DFT results

Ca₂CuO₃ (dicalcium cuprate) in No. 71; vdW-DF3-opt2; formation energy -2.40 eV per atom
chalcopyrite AgAlS2 in I-42d; rev-vdW-DF2; formation energy -0.81 eV per atom
TiMn₂ Laves phase; GGA-PBEsol; formation energy -0.27 eV per atom [observed: formation enthalpy -86.75 kJ/mol (298 K, drop calorimetry)]
NiAs-type PtSn in No. 194; rev-vdW-DF2; formation energy -0.56 eV per atom [observed: formation enthalpy -117 kJ/mol (give or take 0.022, at 298 K, by direct calorimetry)]
cubic rubidium hexabromostannate; MS2; formation energy -1.28 eV per atom
calcite (calcium carbonate); BLYP; formation energy -2.33 eV per atom [observed: formation enthalpy -1207.6 kJ/mol (298 K)]
NaBrO₃ (sodium bromate) in No. 198; r²SCAN; formation energy -0.62 eV per atom [observed: formation enthalpy -334.1 kJ/mol, or -0.6925 eV/atom (298.15 K, National Bureau of Standards evaluation of thermochemical measurements)]
portlandite hydrated lime; HSE; formation energy -1.94 eV per atom [observed: formation enthalpy -983.2 kJ/mol (298 K)]
tetragonal TlS in I4/mcm; HSE06+D3; formation energy -0.29 eV per atom [observed: formation enthalpy -52.72 kJ/mol (298 K)]
H₄B₂O₄ (hypodiboric acid) in No. 14; vdW-DF3-opt2; formation energy -1.43 eV per atom [observed: H4B2O4 (phase not stated): formation enthalpy -335.6 kcal/mol (single crystal, 298 K, reaction calorimetry)]
Cu₂O(SO₄) (copper oxysulfate) in No. 12; vdW-DF2; formation energy -1.00 eV per atom [observed: formation enthalpy -223.8 kcal/mol (single crystal, 298 K)]
CsCl-type TmCd in No. 221; rVV10; formation energy -0.30 eV per atom
FeSi-type chromium monosilicide; vdW-DF-cx; formation energy -0.31 eV per atom [observed: formation enthalpy -15 kcal/mol, or -0.325 eV/atom (298 K)]
Tl₆SeI₄ (thallium selenoiodide) in No. 128; r²SCAN; formation energy -0.70 eV per atom [observed: formation enthalpy -609.7 kJ/mol, or -0.5745 eV/atom (298 K, EMF)]
Rb3Nb2AsSe11 in Cc; r2SCAN+D3; formation energy -0.87 eV per atom
NiSO₄ (nickel sulphate) in No. 63; BEEF-vdW, with its ensemble's spread; formation energy -1.10 eV per atom [observed: formation enthalpy -213 kcal/mol, or -1.539 eV/atom (298 K, dissociation pressure)]